Computed values

crystal & symmetry & case & method & remark & result & experiment \\
\hline
TiSnS2Se2 & - & sheet, -1% biaxial strain in its plane & LDA & - & mean distance to the nearest neighbour 2.472 Å; height between the outermost atoms 3.190 Å; shortest distance from Se to its first shell of neighbours 2.536 Å; longest distance from Se to its first shell of neighbours 2.694 Å & - \\
ordered SrZr₀.₅Ti₀.₅O₃ & P4/mmm & - & TPSS & - & volume 13.3 Å³/atom & - \\
Fe₂CoNi & P4/mmm & (001)-plane biaxial strain: +0.5% & PBE & - & magnetic moment 2.02 μB/atom & - \\
ordered In₀.₂Al₀.₈Sb & R3m & 1 GPa & vdW-DF2 & - & electron effective mass 0.07 m_e & - \\
Ba₂SrV₂O₈ & R3m & - & PBE+U & - & lattice constant a 5.824 Å; lattice constant c 21.04 Å & - \\
Janus SnSSe & - & - & rVV10 & - & formation energy -0.39 eV/atom & - \\
ScInAlN₃ & P3m1 & - & PBEsol & - & elastic Debye temperature 695.5 K & - \\
FeCoB₂ & Pmc2₁ & - & PBE & - & magnetic moment 0.27 μB/atom & - \\
orthorhombic perovskite ScAlO₃ & - & uniaxial strain ε = +3% along [001] & MACE-MPA-0 (machine-learned potential) & - & energy relative to the unstrained cell 7.790 meV/atom; uniaxial stress, positive in tension 8.813 GPa & - \\
21R-SiC & R3m & +1.2% biaxial strain in the (0001) plane & EDIP (force field) & - & volume 10.6 Å³/atom & unstrained SiC (P3m1): volume = 10.33 Å³/atom (diffraction) \\
ZrNbCN & P4/mmm & - & PBEsol & - & density of states within about 0.2 eV of the Fermi level 0.368 states/eV per atom; mean Fermi velocity 7.825 10⁵ m/s & - \\
TiGe & P6₃/mmc & - & PBEsol & - & volume 20.9 Å³/atom & - \\
PtCu2Al3 & P4/mmm & on the lattice of NiCu2Al3 & LDA & - & density of states within about 0.2 eV of the Fermi level 0.252 states/eV per atom & - \\
V2O5 & I4/mmm & on the lattice of Ta2O5 & PBE & - & density of states within about 0.2 eV of the Fermi level 0.396 states/eV per atom & - \\
CdI2-type MgBr₂ & P3̄m1 & (0001)-plane biaxial strain: +1% & HSE06@PBE & - & calculated smallest direct gap 5.410 eV & unstrained MgBr2 (P-3m1): band gap = 8.2 eV \\
body-centered cubic W & - & - & PBE & - & bulk modulus 306 GPa & bulk modulus = 323 GPa \\
ZrP & Fm3̄m & 7.5 GPa & r2SCAN & - & density of states within about 0.2 eV of the Fermi level 0.424 states/eV per atom; mean Fermi velocity 8.483 10⁵ m/s & - \\
InAlO3 & P63/mmc & -1.5% biaxial strain in the (0001) plane & LAK & - & electron effective mass 0.30 m_e & - \\
SrCaPCl & P4/mmm & - & PBEsol & - & elastic constant C44 22.62 GPa & - \\
LaYO₃ & P3m1 & uniaxial strain ε = +0.75% along [0001] & PBEsol & without LO-TO splitting & highest zone-center phonon 491 cm-1 & - \\
K3MoBr6 & Fm-3m & - & r2SCAN & - & hole mass (harmonic mean over directions) 2.391 m_e; largest spin moment on one atom 2.182 μB & - \\
ThCr2Si2-type YIr₂Si₂ & - & 9 GPa & LDA & doubtful & shortest distance from Si to its first shell of neighbours 2.319 Å; longest distance from Si to its first shell of neighbours 2.349 Å & - \\
Lu₂ScMg₉ & P3̄m1 & - & PET-OMAD-S (machine-learned potential) & - & volume 23.3 Å³/atom & - \\
CoCuAl₂ & P4/mmm & - & PBE & - & lattice constant a 2.893 Å; lattice constant c 5.974 Å; density 5.860 g/cm³; mean distance to the nearest neighbour 2.505 Å; shortest distance from Al to its first shell of neighbours 2.476 Å; longest distance from Al to its first shell of neighbours 3.183 Å & - \\